Computed values

- cadmium sulphide (space group R3m, #160): DD-RSH-CAM calculated band gap Eg 2.7 eV; vs measured: CdS (P63mc): band gap 2.58 eV (at 1.3 K)
- Hf₄TiS₆Se₄ (space group P3m1, #156): CAM-B3LYP calculated band gap Eg 3.4 eV
- Cs₄Na₂Li₂TeSe₃ (space group Fmm2, #42), pressure: 6 GPa: PBEsol calculated band gap Eg 2.0 eV
- Pt3Ag2 (space group C2/m): HSE06 calculated band gap Eg 0.0 eV
- Ag2CO3 (space group P21/m): HISS calculated band gap Eg 2.9 eV; vs measured: band gap 2.5 eV (monoclinic)
- Cd4SSeTe2 (space group P-42m), +4.5% shear strain between [001] and [100]: LDA calculated band gap Eg 0.2 eV
- Li5In4 (space group P-3m1): HSE06 calculated band gap Eg 0.0 eV
- Rh₂PtSn (space group P4/mmm, #123): HSE06 calculated band gap Eg 0.0 eV
- Cu5Al (space group F-43m), on the lattice of Cu5Sn: WC calculated band gap Eg 0.0 eV
- Cd₂ZnS₂Te (space group Imm2, #44): r2SCAN calculated band gap Eg 1.0 eV
- MgCdHg4Te6 (space group P3m1), +0.5% biaxial strain in the (0001) plane: HSE06 calculated band gap Eg 0.4 eV
- VRu₂ (space group Immm, #71): vdW-DF3-opt1 calculated band gap Eg 0.0 eV
- B₂BrI₅ (space group Pm, #6), pressure: 6 GPa: HSE06+D3 calculated band gap Eg 2.7 eV
- CsRb2InCl4 (space group P2/m): DSH calculated band gap Eg 5.9 eV
- ZnZrNi₂ (space group P4/mmm, #123), constrained to the MgZrNi₂ lattice: LDA calculated band gap Eg 0.0 eV
- Ca₄Sn₂TeSe₅ (space group C2/m, #12): r2SCANh calculated band gap Eg 1.9 eV
- Al3B2P3As2 (space group R3m), +1.5% biaxial strain in the (0001) plane, other dimensions held: HSE06 calculated band gap Eg 1.3 eV
- Ba2CaB2S6 (space group C2/m): HSE06 calculated band gap Eg 3.1 eV
- CaIr₂Ge₂ (space group Fmmm, #69): HSE06 calculated band gap Eg 0.0 eV
- Ba₂HfTaO₆ (space group Fm3̄m, #225): r2SCAN calculated band gap Eg 0.0 eV
- geikielite (magnesium titanate): revTPSS calculated band gap Eg 3.7 eV; vs measured: band gap 3.7 eV (geikielite)
- chalcopyrite CuBSe2 (space group I-42d), +1.5% biaxial strain in the (001) plane, other dimensions held: rVV10 calculated band gap Eg 1.2 eV
- Sn₃S₄Te₂ (space group P3m1, #156): LDA (VWN) calculated band gap Eg 0.0 eV
- CaCd₂ZnO₄ (space group Imma, #74): evGW0@r2SCAN calculated band gap Eg 1.9 eV
- In₃Al₂As₅ (space group Imm2, #44), constrained to the In₃Al₂P₅ lattice: HSE06 calculated band gap Eg 1.9 eV
- ScAgCr₂O₈ (space group I4̄m2, #119): PBEsol calculated band gap Eg 0.6 eV
- Ta₅V₂ (space group R3̄m, #166): HSE06 calculated band gap Eg 0.0 eV
- Mg2Cd3Se5 (space group R-3m), +3.6% shear strain between [1-100] and [11-20]: HSE06 calculated band gap Eg 1.0 eV
- Zn₄STe₃ (space group R3m, #160): B1WC calculated band gap Eg 1.4 eV
- potassium bismuthide (space group P6₃/mmc, #194), constrained to the K₃Sb lattice: HSE06@PBE calculated band gap Eg 0.7 eV
- Sr₂Pd₃Ge (space group R3̄m, #166): HSEsol calculated band gap Eg 0.0 eV
- Na₂MoBr₆ (space group R3̄, #148): TM calculated band gap Eg 0.0 eV